DFT results

Within HSE06, VPt (#123) is found to have a density of states within about 0.4 eV of the Fermi level of 0.471 states/eV per atom.

ZrO$_2$ (#29) (+1.2% shear deformation between [001] and [010]) was studied in PBEsol, where its static permittivity equals 26. Experimentally, ZrO2 (phase not stated) has a static permittivity of 25 (gate dielectric).

Nb5WSn2 (P-4m2) was studied in PET-OMAD-S (machine-learned potential), where its energy of formation equals -0.1 eV per atom.

Within PET-OMAD-S (machine-learned potential), TiRuTe (#216) is found to have a longitudinal speed of sound in a polycrystal of 4.410 km/s, a transverse speed of sound in a polycrystal of 1.811 km/s and an elastic Debye temperature of 230.0 K.

Tl$_2$ICl (#38) ((001) biaxial strain, ε = -0.5%) was studied in rVV10 (remark: without LO-TO splitting), where its top optical phonon equals 106 cm⁻¹.

Within PBEsol, CaAl$_2$Si$_2$O$_8$ (#147) is found to have a lowest optical phonon at the zone centre (negative if imaginary) of 114.9 cm⁻¹, a mean electronic relative permittivity of 2.690, a long-wavelength refractive index (mean over directions) of 1.640 and a birefringence (extraordinary less ordinary index) of 0.008. In experiments on CaAl2Si2O8 (anorthite, P-1), the refractive index is 1.582 (at 589 nm, mean over optical directions) and the size of the birefringence is 0.013 (at 589 nm, approximate value).

Within vdW-DF3-opt1, CaMg$_3$Se$_4$ (#8) is found to have a volume of 28 Å³ per atom.

K2CaMgF6 (Fm-3m) (on the lattice of Rb2CaMgF6) was studied in PBEsol (remark: doubtful: two programs disagree under PBEsol), where its static permittivity equals 17.

Cd3Zn3S2Se4 (P3m1) (-0.8% uniaxial strain along [1-100]) was studied in r2SCAN, where its theoretical band gap equals 1.3 eV.

Within TPSSh, PbZnSSe (#186) (at 2 GPa) is found to have a theoretical smallest direct gap of 2.078 eV.

BeZnTe2 (P-4m2) was studied in HSE06+BSE, where its refractive index at 589 nm with excitons equals 3.156.

ScCo$_2$Sn (#225) ((001) biaxial strain, ε = +1.5%) was studied in PBEsol, where its density of states within about 0.2 eV of the Fermi level equals 0.405 states/eV per atom, its mean Fermi velocity equals 3.944 10⁵ m/s, its spin polarisation near the Fermi level equals 75.64 %, its largest spin moment on one atom equals 0.634 μB, its energy relative to the unstrained cell equals 5.109 meV/atom and its mean in-plane stress, positive in tension equals 3.698 GPa. In experiments on unstrained ScCo2Sn (Fm-3m), the ordered moment is 0.55 μB (for Co, magnetization at 5 K).

ScRh$_3$B$_2$ (#191) (+4.5% shear deformation between [0001] and [1$\bar{1}$00]) was studied in PBEsol+DMFT, where its largest lasting moment of a d shell in the paramagnet equals 0.040 μB, its largest instantaneous moment of a d shell equals 1.236 μB and its mass enhancement of the quasiparticles equals 1.064.

Within HSE06+D3(BJ), VSeCl (#12) (remark: doubtful: the run may have ended in a false, metastable or unconverged electronic or spin state) is found to have a theoretical band gap of 0.0 eV.

Within r2SCAN, Cd$_4$Hg$_3$S$_6$Se (#160) (at 4 GPa) (remark: without LO-TO splitting) is found to have a top optical phonon of 316 cm⁻¹.

Within HSE06, Sr$_2$Pd$_2$Ag (#12) is found to have a theoretical band gap of 0.0 eV.

Within PET-MAD-S 1.6 (machine-learned potential), Cs2RbSbF6 (R3) is found to have an elastic Debye temperature of 144.6 K.

In$_2$Ga$_2$BSb$_5$ (#119) was studied in PBEsol, where its density of states within about 0.2 eV of the Fermi level equals 0.097 states/eV per atom, its shear modulus (Hill average) equals 25.57 GPa, its Young's modulus (Hill average) equals 66.09 GPa, its elastic constant C11 equals 83.47 GPa, its elastic constant C12 equals 33.94 GPa and its elastic constant C13 equals 40.00 GPa.

NaLi$_2$As (#160) was studied in PBEsol, where its shear modulus (Hill average) equals 17.08 GPa, its Young's modulus (Hill average) equals 40.88 GPa, its elastic constant C11 equals 78.28 GPa, its elastic constant C12 equals 13.75 GPa and its elastic constant C13 equals 1.92 GPa.

Within MACE-MPA-0 (machine-learned potential), Mg$_3$Y$_2$Sc (#123) (remark: without LO-TO splitting) is found to have a top optical phonon of 227 cm⁻¹.

VGaO$_2$ (#166) was studied in r2SCAN (remark: doubtful: the cells may be in different spin or electronic states, so their differences needn't come from the stated change; without LO-TO splitting), where its top optical phonon equals 602 cm⁻¹.

LaZr3 (P-6m2) was studied in PBEsol, where its elastic Debye temperature equals 215.8 K.

Within SG4, Rb$_2$ZrCl$_6$ (#148) is found to have a theoretical band gap of 3.6 eV.

CsPbBr$_3$ (#167) ((0001) biaxial strain, ε = -3%) was studied in GW (G0W0 from r2SCAN), where its theoretical smallest direct gap equals 3.178 eV.

Within DD-r2SCANH, Au$_2$S (#224) (+0.8% [111] uniaxial strain) is found to have a theoretical smallest direct gap of 3.251 eV.

Within M06-2X, Al6PAs5 (P-4m2) (at 2 GPa) is found to have a theoretical smallest direct gap of 4.125 eV.

RbKAgSb (#40) was studied in r2SCAN, where its static permittivity equals 11.

Within r2SCAN, CdPtSn$_2$O$_6$ (#65) (at 6 GPa) is found to have a longest distance from Sn to its first shell of neighbours of 2.066 Å and a change in volume of -3.069 %.

Within LDA, BaGa$_2$As$_2$ (#166) (remark: doubtful: it includes the strain energy of another functional's geometry) is found to have an energy of formation of -0.6 eV per atom.

Within HSE06+D3, GaS (#42) is found to have a theoretical smallest direct gap of 2.872 eV. In the lab, GaS (phase not stated) shows a smallest direct gap of 3.05 eV (single crystal, 77 K).

Within PET-OMat-S+D3(BJ) (machine-learned potential), MgVAsO$_2$F$_8$ (#8) (remark: without LO-TO splitting) is found to have a top optical phonon of 1084 cm⁻¹.

TiNb$_5$ (#65) (at 7.5 GPa) was studied in HSE03, where its theoretical band gap equals 0.0 eV.